formula, space group, system, functional, remark, result, measured
η-manganese(II) nitride, I4/mmm, -, optB88-vdW, -, DOS near E_F (about ±0.4 eV) 0.560 states/eV per atom; maximum atom-resolved spin moment 3.127 μ_B, "ordered moment 3.4 μB (for Mn, 11 K, neutron powder diffraction)"
Ga₃Al₃P₄As₂, Pm, "neutral Al self-interstitial (Alᵢ), 24-atom cell", r²SCAN, -, greatest distance moved by any host atom 2.421 Å, -
TaAu₂Cu, P4/mmm, "(110) surface plane, 6.2 Å film", PET-OMat-S (machine-learned potential), -, specific surface energy 1.5 J m-2, -
Ag₅Se, P-62m, -, PBEsol, -, cell parameter a 5.041 Å; unit cell dimension c 4.708 Å; volumetric mass density 9.911 g/cc; ⟨d_NN⟩ 2.888 Å; closest atom–atom distance 2.884 Å, -
TiV₂WSi₈, P2, "neutral missing Si atom (Va_Si) (site 1 of 8), 36-atom cell", SOGGA, -, DOS near E_F (about ±0.4 eV) 0.436 states/eV per atom, -
VRh2Pt, Ama2, "neutral Rh vacancy (next to 4 Pt, 4 Rh and 4 V), 32-atom cell, from the pure elements", PET-OMat-S (machine-learned potential), -, E_f 1.9 eV, -
Y₃Si₂, P4/mbm, "Gd substituting for Y (Gd_Y) (4-fold site), 1 in 18", r²SCAN, -, DOS near E_F (about ±0.4 eV) 0.681 states/eV per atom; spin polarisation in the vicinity of the Fermi level 12.04 %; total magnetic moment per cell 11.55 μ_B; maximum atom-resolved spin moment 7.047 μ_B, -
LaGe2NbO8, I-4, "neutral Ge vacancy (site 2 of 2), 60-atom cell, from the pure elements", HSE06, doubtful: it includes the strain energy of another functional's geometry, E_f 8.8 eV, -
CaLa₂O₄, Fd-3m, "P substituting for O (P_O), 1 in 16", HSE06, -, calculated widest DOS gap near the Fermi level E_F 1.901 eV; calculated HOMO-LUMO gap 1.472 eV; total magnetic moment per cell 1 μ_B; maximum atom-resolved spin moment 0.611 μ_B, -
Fe₂Pt₃Ni, P4/mmm, "(110) surface plane, 3.8 Å film", HSEsol, -, net spin moment 1.5 μB/atom, -
Zr₃NbC₂N₂, R-3m, -, PBEsol, -, DOS near E_F (about ±0.4 eV) 0.307 states/eV per atom, -
Ni₄Au₂Cu₂Ag, Cm, -, r²SCAN, -, DOS near E_F (about ±0.4 eV) 0.911 states/eV per atom; spin polarisation in the vicinity of the Fermi level -55.46 %; maximum atom-resolved spin moment 0.510 μ_B; excess enthalpy over a mechanical mixture of C2/m Ni₄Au₂Ag₃ and C2/m Ni₄Au₂Cu₃ 11.85 meV/atom, -
Sr4Ti2MoRuO12, I4/mmm, -, HSE12s, -, CBM effective mass 1.36 m₀, -
RbNa₄I₅, C2/m, -, PBEsol, -, cell volume per atom 36 A^3/atom, -
TiBiSe₂, P-6m2, -, PBEsol, -, K_0 66 GPa, -
Hf2PtSe4Te2, Cm, "sheet, 2 layers", HSE06+D3, -, energy of cleavage 0.3 J m-2, -
PdAuAg₄, C2/m, "(100) surface plane, 12.8 Å film", r2SCAN+SOC, -, DOS near E_F (about ±0.2 eV) 0.292 states/eV per atom, -
AgIn₄, I4/m, "(110) surface plane, 19.5 Å film", HSE06, "doubtful: the k-mesh, or the interpolation on it, may be too coarse", DOS near E_F (about ±0.2 eV) 0.378 states/eV per atom, -
Cd₃S₂Se, Fdd2, "(010) surface plane, 12.5 Å film", PBEsol, -, calculated direct band gap 1.363 eV, -
Sn₂GeSeTe₂, P3m1, -, r2SCANh, -, calculated widest DOS gap near the Fermi level E_F 0.724 eV; calculated HOMO-LUMO gap 0.724 eV, -
Ca₈RhAg₂, C2/m, "(110) surface plane, 10.0 Å film", r²SCAN, -, DOS near E_F (about ±0.2 eV) 0.757 states/eV per atom, -
Ag₃TiF₇, R3m, "Sb substituting for Ti (Sb_Ti), 1 in 4", r²SCAN, doubtful, energy of substitution 6.8 eV, -
Cd₄Hg₃Se₃Te₄, Cm, "neutral missing Cd atom (v_Cd) (site 3 of 4), 42-atom cell, from the pure elements", r2SCAN+SOC, doubtful: it includes the strain energy of another functional's geometry, E_f 3.1 eV, -
InAlPAs, R3m, "neutral Al-on-P antisite (Al_P) (next to 1 Al and 3 In), 32-atom cell, from the pure elements", r²SCAN, doubtful, E_f 3.2 eV, -
LiLa₂FeO₆, R-3, "Se substituting for Fe (Se_Fe), 1 in 4", r²SCAN, not the ground state, cell parameter a 5.449 Å; unit cell dimension c 13.13 Å; average bond length at the dopant site (6 nearest neighbors) 1.792 Å; relative change in volume per atom 0.368 %, -
PdZn₅, P-62m, "(10-10) surface plane, 4.1 Å film", HSE06, doubtful, DOS near E_F (about ±0.2 eV) 0.486 states/eV per atom, -
WMoSTe3, Pm, "Br substituting for Te (site 3 of 6), 1 in 12", rVV10, -, DOS near E_F (about ±0.4 eV) 0.363 states/eV per atom, -
ZnCo₃Te₄O₁₂, P-1, -, MACE-MPA-0 (machine-learned potential), not the ground state, cell volume per atom 13 A^3/atom, -
YCuMnTe₃, Cmcm, "nanosheet, 1 layer", LDA, -, DOS near E_F (about ±0.2 eV) 0.178 states/eV per atom; spin polarisation in the vicinity of the Fermi level 24.72 %; maximum atom-resolved spin moment 4.458 μ_B, -
Ti₂Pd₅, P-1, "neutral missing Pd atom (v_Pd) (next to 8 Pd and 4 Ti), 28-atom cell, Pd-rich", PET-MAD-S 1.6 (machine-learned potential), -, E_f 2.2 eV, -
Mn₂Co₃PtNi₂, Cmmm, -, PBEsol, -, cell volume per atom 11 A^3/atom, -
Ba2Ca2Sn2As3P, Cm, -, PBEsol, -, formation energy per atom -0.9 eV/atom, -